Calculations on L12 Ag3In (shear strain of +2.25% between the [001] and [110] directions) with r2SCAN yield a lowest zone-center optical phonon frequency (negative if imaginary) of 88.42 cm⁻¹.
Calculations on Ti4AlAsN2 (No. 187) with PBEsol yield a lowest zone-center optical phonon frequency (negative if imaginary) of 124.8 cm⁻¹, an ab-plane electron-phonon resistivity at 300 K of 36.65 uOhm cm, a phonon contribution to the c-axis resistivity at 300 K of 41.30 uOhm cm, an electron-phonon mass enhancement parameter λ of 0.543 and an electron mean free path at 300 K of 7.090 nm.
With r2SCAN, we obtain for CuInSiTe3Se (No. 1) a lowest zone-center optical phonon frequency (negative if imaginary) of 57.14 cm⁻¹.
Calculations on ZrS3 (zirconium sulfide) (No. 11) (ε_[100] = -1%, uniaxial) with rVV10 yield a lowest zone-center optical phonon frequency (negative if imaginary) of 78.01 cm⁻¹.
Calculations on intermetallic HfPtAu2 (No. 123) with r2SCAN yield a lowest zone-center optical phonon frequency (negative if imaginary) of 28.00 cm⁻¹.
With r2SCAN, we obtain for intermetallic Rh4Sn3Pb5 (No. 215) (+2.4% [110] uniaxial strain, lateral dimensions fixed) a lowest zone-center optical phonon frequency (negative if imaginary) of 40.62 cm⁻¹.
With LDA, we obtain for P2Te5 (No. 12) (using the As2Te5 cell parameters) a lowest zone-center optical phonon frequency (negative if imaginary) of 39.21 cm⁻¹.
Calculations on intermetallic Ti4PdAg (No. 65) with r2SCAN yield a lowest zone-center optical phonon frequency (negative if imaginary) of -27.70 cm⁻¹.
With r2SCAN, we obtain for Sc4Se3STe2 (C2) (-2% biaxial strain in the (010) plane) a lowest zone-center optical phonon frequency (negative if imaginary) of 26.82 cm⁻¹, an average electronic part of the relative permittivity of 9.619 and a mean long-wavelength refractive index of 3.102.
In experiments on AgZn3InS5 (phase not stated) at ambient pressure, the refractive index is 2.34 (at 1064 nm, along c, 298 K). Calculations on AgZn3InS5 (silver zinc indium sulfide) (No. 1) (at 4 GPa) with r2SCAN yield a lowest zone-center optical phonon frequency (negative if imaginary) of 40.63 cm⁻¹, an average electronic part of the relative permittivity of 5.809 and a mean long-wavelength refractive index of 2.410.
Calculations on Sr2Au3Ge (strontium gold germanide) (No. 166) (+0.75% equibiaxial strain in (0001)) with HSE06 yield a lowest zone-center optical phonon frequency (negative if imaginary) of 33.37 cm⁻¹.
With EAM (force field), we obtain for intermetallic TiTa2W5 (No. 139) a lowest zone-center optical phonon frequency (negative if imaginary) of 95.25 cm⁻¹.
With r²SCAN+D3(BJ), we obtain for RbSc2Cl7 (rubidium scandium chloride) (No. 65) (-3% equibiaxial strain in (001)) a lowest zone-center optical phonon frequency (negative if imaginary) of -33.74 cm⁻¹, an average electronic part of the relative permittivity of 3.563 and a mean long-wavelength refractive index of 1.888.
With PBEsol, we obtain for MoNiSi2 (molybdenum nickel silicide) (No. 8) a lowest zone-center optical phonon frequency (negative if imaginary) of 140.8 cm⁻¹.
Calculations on D022 VPd3 (I4/mmm) (+3% shear strain between [100] and [001]) with r2SCAN yield a lowest zone-center optical phonon frequency (negative if imaginary) of 142.5 cm⁻¹.
With EAM (force field), we obtain for intermetallic CoPtCu (No. 129) a lowest zone-center optical phonon frequency (negative if imaginary) of 61.57 cm⁻¹.
Calculations on intermetallic V6Pd2CuAu (No. 38) with r2SCAN yield a lowest zone-center optical phonon frequency (negative if imaginary) of 78.48 cm⁻¹.
Calculations on YCu2P2 (yttrium copper phosphide) (No. 164) with PBEsol yield a lowest zone-center optical phonon frequency (negative if imaginary) of 94.46 cm⁻¹, an ab-plane electron-phonon resistivity at 300 K of 12.93 uOhm cm, a phonon contribution to the c-axis resistivity at 300 K of 13.69 uOhm cm, an electron-phonon mass enhancement parameter λ of 0.287 and an electron mean free path at 300 K of 10.27 nm.
Calculations on KAu2PSe4 (No. 23) (at 3 GPa) with HSE06 yield a lowest zone-center optical phonon frequency (negative if imaginary) of 14.20 cm⁻¹.
Calculations on intermetallic NiFe5 (No. 10) with EAM (force field) yield a lowest zone-center optical phonon frequency (negative if imaginary) of 83.81 cm⁻¹.
With rVV10, we obtain for Te4Bi3AsSe2 (Cm) a lowest zone-center optical phonon frequency (negative if imaginary) of 34.52 cm⁻¹.
With LDA, we obtain for alpha-Ti (No. 194) (ε_[11-20] = +0.5%, uniaxial) a lowest zone-center optical phonon frequency (negative if imaginary) of 100.3 cm⁻¹.
With PET-OMat-S (machine-learned potential), we obtain for Mn2STe (Pmn21) (at 1.5 GPa) a lowest zone-center optical phonon frequency (negative if imaginary) of 33.89 cm⁻¹.
Calculations on intermetallic TiIr (No. 65) (+1.5% equibiaxial strain in (001)) with GAM yield a lowest zone-center optical phonon frequency (negative if imaginary) of 89.07 cm⁻¹.
With HSE06, we obtain for orthorhombic SrCuO2 (at 5 GPa) a lowest zone-center optical phonon frequency (negative if imaginary) of 79.09 cm⁻¹.
With rev-vdW-DF2, we obtain for TaSe2 (tantalum selenide) (No. 166) (shear strain of +3.38% between the [1-100] and [11-20] directions) a lowest zone-center optical phonon frequency (negative if imaginary) of 143.3 cm⁻¹.
Calculations on Al3NP2 (No. 44) (at 5 GPa) with r2SCAN yield a lowest zone-center optical phonon frequency (negative if imaginary) of 153.2 cm⁻¹.
Calculations on MgO4 (magnesium oxide) (No. 10) with r²SCAN+D3(BJ) yield a lowest zone-center optical phonon frequency (negative if imaginary) of 28.68 cm⁻¹.
Calculations on Ba2HfS4 (barium hafnium sulfide) (No. 139) (-0.75% equibiaxial strain in (001)) with r2SCAN yield a lowest zone-center optical phonon frequency (negative if imaginary) of 60.20 cm⁻¹, an average electronic part of the relative permittivity of 6.155 and a mean long-wavelength refractive index of 2.481.
With PET-OMat-S (machine-learned potential), we obtain for intermetallic MgDyAlPb2 (No. 156) a lowest zone-center optical phonon frequency (negative if imaginary) of 54.77 cm⁻¹.
With r2SCAN, we obtain for AlB3P2As2 (No. 156) (+2% equibiaxial strain in (0001)) a lowest zone-center optical phonon frequency (negative if imaginary) of 76.54 cm⁻¹.
When Si3N4 (P63/m) is measured, the thermal conductivity is 0.3 W/(cm K) (β, ceramic, 298 K, hot-pressed), the thermal conductivity is 69 W/(m K) (in the basal plane, 300 K) and the thermal conductivity is 180 W/(m K) (along c, 300 K). Calculations on β-Si3N4 with PBEsol yield a lowest zone-center optical phonon frequency (negative if imaginary) of 174.2 cm⁻¹, an orientation-averaged phonon thermal conductivity at 300 K of 157.6 W/m-K, a lattice thermal conductivity perpendicular to the c axis at 300 K of 106.4 W/m-K, a lattice contribution to the c-axis thermal conductivity at 300 K of 260.1 W/m-K and a mean κ_lat of the monoisotopic crystal at T = 300 K of 164.5 W/m-K.